orthorhombic Mn$_3$NaF$_7$ (No. 74)
functional: PBE+U
V/N: 13.9 Å³ per atom

orthorhombic GeSiCSn (No. 25)
functional: PBEsol
ΔE$_f$: 0.41 eV atom⁻¹

SnNiO$_2$Cl$_2$, 2D sheet, uniaxial strain of -0.75% parallel to the shortest primitive vector
functional: PBE
remark: doubtful: the k-mesh, or the interpolation on it, may be too coarse
magnetic moment: 0.34 Bohr magnetons per atom

tetragonal PdCoFeMn (No. 99)
functional: PBEsol
magnetic moment: 1.67 Bohr magnetons per atom

trigonal ordered Sc$_{0.5}$Ga$_{0.5}$N (No. 156), +4.5% (11$\bar{2}$0) biaxial strain
functional: GW (G0W0 from PBE)
calculated E$_g$ (direct): 2.676 eV

WMo2 (C2/m), +1% biaxial strain in the (001) plane
functional: PBEsol
cell parameter a: 9.505 Å
b lattice parameter: 4.484 Å
c lattice constant: 5.419 Å
crystallographic density D$_x$: 13.32 g/cc
average nearest-neighbor distance: 2.708 Å
minimum distance from W to its nearest neighbors: 2.708 Å

orthorhombic Ni$_3$Ta (No. 59), +1% [001] uniaxial strain
functional: PBEsol
mean density of states in a window of roughly ±0.2 eV centred on E$_F$: 0.631 states/eV per atom

tetragonal Cu$_2$CoTi (No. 99), +1.5% (001) biaxial strain
functional: EAM (force field)
remark: doubtful: it relaxed to a cell whose proportions differ from the given one's by over 8%
V/N: 13.3 Å³ per atom

YGaAlN3 (Imm2), on the lattice of ScGaAlN3
functional: PBE
remark: without LO-TO splitting
highest-frequency Γ mode without LO–TO splitting: 683 cm-1

monoclinic ordered Sc$_{0.75}$In$_{0.25}$N (No. 12), at 6 GPa
functional: PBE
remark: without LO-TO splitting
highest-frequency Γ mode without LO–TO splitting: 618 cm-1

hexagonal Zn$_2$Co$_3$O$_8$ (No. 186), -0.5% (0001) biaxial strain
functional: r²SCAN
(0001) out-of-plane strain: 0.538 %

FeSi (F-43m)
functional: AM05
remark: doubtful: it includes the strain energy of another functional's geometry
total energy with respect to the P213 structure: 1532 meV/atom

tetragonal Ga$_2$CuAgSe$_4$ (No. 82), +1% (001) biaxial strain
functional: PBE
(001) out-of-plane strain: -1.256 %

monoclinic PdPt$_3$Si$_4$ (No. 6)
functional: PBEsol
ΔE$_f$: -0.72 eV atom⁻¹

wurtzite InP (No. 186)
functional: LDA
second-order elastic constant C$_{33}$: 138.3 GPa
second-order elastic constant C$_{44}$: 27.58 GPa
ν$_{VRH}$: 0.296
empirically estimated Vickers hardness: 5.047 GPa
longitudinal sound velocity v$_l$ (polycrystalline): 4.869 km s⁻¹
transverse sound velocity v$_t$ of the polycrystalline aggregate: 2.621 km s⁻¹
experimental value: InP (F-43m): microindentation hardness 4.1 GPa, transverse speed of sound 3.08 km/s; InP (zincblende, F-43m): Poisson's ratio 0.369 (300 K, stress and strain within {111} plane; derived from measured elastic constants, ultrasonic wave velocity), longitudinal speed of sound 5.13 km/s (300 K)

rhombohedral HfZnP$_2$ (No. 160), at 2 GPa
functional: PBE
remark: without LO-TO splitting
highest-frequency Γ mode without LO–TO splitting: 370 cm-1

HfVN2F2 (Pm), +0.75% shear strain between [100] and [010]
functional: RPBE
calculated bandgap energy: 0.00 eV

Sn$_2$GeS$_6$, 2D sheet
functional: HSE06
ionization potential (IP): 7.27 eV

tetragonal RuCaBaO$_4$ (No. 107)
functional: LDA
magnetic moment: 0.00 Bohr magnetons per atom

rhombohedral ZnSiN$_2$ (No. 166), -1% (0001) biaxial strain
functional: PBEsol
calculated E$_g$ (direct): 3.141 eV

orthorhombic Zn$_2$MgO$_3$ (No. 20)
functional: rigid-ion Morse (force field)
configurational energy (I$\bar{4}$m2 ordering taken as zero): -0.446 meV/atom

Hf4Cr2BN (P-3m1)
functional: PBEsol
remark: doubtful: it includes the strain energy of another functional's geometry
ΔE$_f$: -0.34 eV atom⁻¹

orthorhombic TaSbO$_5$ (No. 51)
functional: LDA
remark: doubtful: it includes the strain energy of another functional's geometry
ΔE$_f$: -2.33 eV atom⁻¹

K2Li3GaO4 (P21/c), +1.6% biaxial strain in the (001) plane
functional: WC
calculated bandgap energy: 3.24 eV

monoclinic ordered Sn$_{0.5}$Ge$_{0.5}$ (No. 6), [010], [001] shear strain component = +1.12%
functional: PBEsol
average nearest-neighbor distance: 2.605 Å
minimum distance from Ge to its nearest neighbors: 2.479 Å
longest Ge–neighbour distance in the first coordination sphere: 2.668 Å

orthorhombic NiMnS$_2$ (No. 74)
functional: LDA
magnetic moment: 0.79 Bohr magnetons per atom

cubic Ca$_3$CTe (No. 221)
functional: PET-OMat-S (machine-learned potential)
V/N: 25.4 Å³ per atom

rhombohedral BP (No. 160)
functional: rVV10
bulk modulus K: 68 GPa
experimental value: BP (cubic, F-43m): bulk modulus 165 GPa

TlP, 2D sheet
functional: HSEsol
calculated bandgap energy: 0.00 eV

vacancy-ordered double perovskite SnCs$_2$Br$_6$ (No. 225)
functional: PBE
V/N: 39.5 Å³ per atom

rock-salt MgS (Fm-3m)
functional: PET-OMat-S (machine-learned potential)
V/N: 17.8 Å³ per atom
experimental value: volume 17.61 Å³/atom (diffraction)

tetragonal CsGeClI$_2$ (No. 123)
functional: rev-vdW-DF2
softest optical mode frequency at q = 0 (negative if unstable): -146.3 cm-1